Calculated properties

Compound & Symmetry & Case & Method & Remark & Result & experiment \\
\hline
Sn6Pd5Mg4 & No. 8 & - & r²SCAN & - & a-axis length 7.738 Å; b lattice parameter 4.474 Å; unit-cell parameter c 18.51 Å & - \\
Ga4N2PAs & No. 25 & - & GGA-PBEsol & - & calculated energy gap between occupied and unoccupied states 0.000 eV & - \\
HfCuZn & P31m & Pd substituting for Cu (next to 6 Hf and 3 Zn), 1 in 9 & BEEF-vdW & - & density of states within about 0.4 eV of the Fermi energy 0.651 states/eV per atom & - \\
ScNi5Al4 & P4/mmm & Ag substituting for Ni (14-fold site), 1 in 20 & TM & - & density of states within about 0.4 eV of the Fermi energy 0.496 states/eV per atom & - \\
Fe7Mn & No. 65 & (010) surface plane, 5.9 Å thick layer & r²SCAN & doubtful: the cell isn't fully relaxed & work function φ 4.8 eV & - \\
Ta2NbFe8Ga & P3m1 & neutral Ta vacancy (next to 12 Fe, 3 Ga and 1 Nb), 36-atom cell & GGA-PBEsol & doubtful: the result may have an error that comes from the set-up or the analysis & total spin moment ms of the cell 14.08 μB & - \\
Mg6Se4TeS & No. 8 & - & r²SCAN & - & hole effective mass mh* harmonically averaged over directions 0.597 mₑ; polycrystalline shear modulus in the Voigt-Reuss-Hill approximation 17.66 GPa; Hill Young's modulus EH 47.33 GPa; energy of mixing ΔE_mix (reference states: Mg3Se2Te and Mg3Se2S, both in space group P3m1) 2.528 meV/atom; VRH Poisson's ratio 0.340; polycrystalline longitudinal sound velocity 4.751 km s⁻¹ & - \\
LiO2 & No. 14 & - & r2SCANh & - & calculated max. energy gap near EF 4.419 eV; calculated energy gap between occupied and unoccupied states 1.509 eV & - \\
ScWF6 & Fm-3m & neutral Li interstitial, 32-atom cell, from the pure elements & PET-MAD-S 1.6 (machine-learned potential) & - & formation enthalpy 0.4 eV & - \\
NbZr2CN2 & No. 164 & - & HSE & doubtful: it includes the strain energy of another functional's geometry & formation energy per atom -1.3 eV/atom & - \\
PtNiSr3O6 & No. 167 & F(i)^{0} defect, 44 atoms/cell & HSE & - & total spin moment ms of the cell 9 μB; maximum site-projected spin moment 1.735 μB & - \\
IrMn5 & No. 189 & (10-10) surface plane, 15.1 Å thick layer & OFR2 & - & work function φ 4.4 eV & - \\
Ga5In3P2As6 & No. 1 & Pb(Ga) defect (site 1 of 5), substitution level 1/10 & r²SCAN & doubtful & substitution energy 1.5 eV & - \\
PtSbAs & No. 198 & - & N12-SX & - & electron band mass 0.13 mₑ & - \\
Al3Nb5 & - & (101) thin film, approximately 11 Å thick & r²SCAN & - & density of states within about 0.2 eV of the Fermi energy 0.812 states/eV per atom & - \\
L12-ordered Pt3Cr & - & - & PBEsol+DMFT & - & long-time d-shell moment in the paramagnet (maximum over sites) 3.358 μB; maximum short-time (τ = 0) d-shell moment 3.643 μB & - \\
defect chalcopyrite Ga2ZnSe4 & - & In(Zn) defect, substitution level 1/5 & GGA-PBEsol & - & substitution energy 1.4 eV & - \\
Ba2Rh2Zn & R-3m & (11-20) surface, 8.9 Å film & GGA-PBEsol & - & work function φ 2.7 eV & - \\
pyrite-type PdN2 & - & - & PBEsol+DMFT & - & long-time d-shell moment in the paramagnet (maximum over sites) 0.000 μB; maximum short-time (τ = 0) d-shell moment 0.922 μB & - \\
VScSb & No. 62 & (001) surface plane, 12.6 Å thick layer & HISS & - & work function φ 3.6 eV & - \\
HfZnN2 & No. 156 & (11-20) surface plane, 4.8 Å thick layer & r²SCAN & - & conduction band minimum below the vacuum level 2.3 eV & - \\
delafossite AgInO2 & R-3m & - & r2SCANh & - & cell volume per atom 15 Å³ per atom & volume = 14.63 Å³/atom (diffraction) \\
ordered CdSe0.25Te0.75 & No. 6 & Cd(Te)^{0} defect (site 3 of 6), 32 atoms/cell & HSE & - & calculated max. energy gap near EF 0.806 eV; calculated energy gap between occupied and unoccupied states 0.000 eV & - \\
ordered Hf0.6Ti0.4N & No. 139 & (110) surface plane, 8.8 Å thick layer & r²SCAN & doubtful & density of states within about 0.2 eV of the Fermi energy 0.445 states/eV per atom & - \\